First-principles data

At the DD-r2SCANH with spin-orbit coupling level, Cd(OH)Cl (P63mc) shows a calculated energy gap of 5.5 eV.
At the PBEsol with the coupling to phonons level, Y2RhAg (P4/mmm, #123) shows a Sommerfeld coefficient of 7.88 mJ/(mol K²).
At the LDA level, SrRhSb (P-6m2) shows a volume of 25 Å³/atom.
According to r2SCAN, Li2MnP2 (I-42d, #122) has a density of 2.36 g cm⁻³, a decomposition energy (negative if stable) of 196 meV atom⁻¹, a cohesive energy Ec of 3.14 eV/atom and an electronic DOS g(EF) of 0.23 per eV per atom.
At the r2SCAN level, NaZr3N4 (Pm-3m) shows a shear modulus G of 170.7 GPa and a Young's modulus of 411 GPa.
At the PET-OMAD, quasi-harmonic to first order (on a structure that the potential relaxed and DFT didn't) level, TaSb (P-6m2, #187) shows an average linear thermal expansion coefficient at 300 K (machine-learning potential) of 7.0 10⁻⁶/K, a mean linear thermal expansion coefficient from 300 to 1000 K predicted by a machine-learning potential of 7.2 10⁻⁶/K, an average Grüneisen parameter at 300 K from a machine-learning potential of 1.41, an axial thermal expansivity along a at T = 300 K using a machine-learned force field of 8.0 10⁻⁶/K, a coefficient of thermal expansion in the b direction at 300 K calculated with a machine learning interatomic potential of 8.0 10⁻⁶/K and a thermal expansion coefficient along the c axis at 300 K from a machine-learned potential of 4.9 10⁻⁶/K.
According to phonons alone in r2SCAN, at 300 K, LiPdIn2 (Fm-3m) has an electron mean free path λ at 300 K (r2SCAN) of 13.6 nm.
According to r2SCAN, calcium zirconate (R3c, #161) has a hydrostatic charge constant (dh) of 6.3 pC/N, a lowest eigenvalue of the piezoelectric strain tensor d_3jk (field along polar axis 3) of -2.8 pC/N, a maximum shear-mode piezoelectric charge coefficient of 16.7 pC/N and a largest squared coupling factor of the thickness-shear mode of 9.5 %.
According to r2SCAN+rVV10, cesium hydride (P6_3/mmc, #194) has a volume of 30 Å³/atom. In the lab, CsH (Fm-3m) shows a volume of 32.40 Å³/atom (diffraction).
At the PBEsol level, Mg4Hf3TiRh8 (Pm-3m) (wavelength: 633, thickness: 10) shows a spectrally averaged (400–700 nm) volume-normalised absorption of a small nanosphere in water of 15.7 μm² per μm³, a spectrally averaged (700–1350 nm) volume-normalised absorption of a small nanosphere in water of 5.0 μm² per μm³ and an avg. imaginary dielectric constant from band-to-band transitions (800–2500 nm) of 53.0.
According to r2SCAN+rVV10, NaCaP (Pnma, #62) has a calculated smallest valence-to-conduction band separation at the same k-point of 2.18 eV.
According to LDA, LiAlS4 (P2_1/c, #14) has a 1/α at 30.4 nm (TDDFT) of 311.8 nm, a 1/α at 58.4 nm (TDDFT) of 17.8 nm, a TD-DFT reflectivity R at λ = 30.4 nm of 0.28 %, a TD-DFT reflectivity R at λ = 58.4 nm of 14.1 % and a ratio of the absorption depth at 30.4 nm to that at 58.4 nm of 17.6.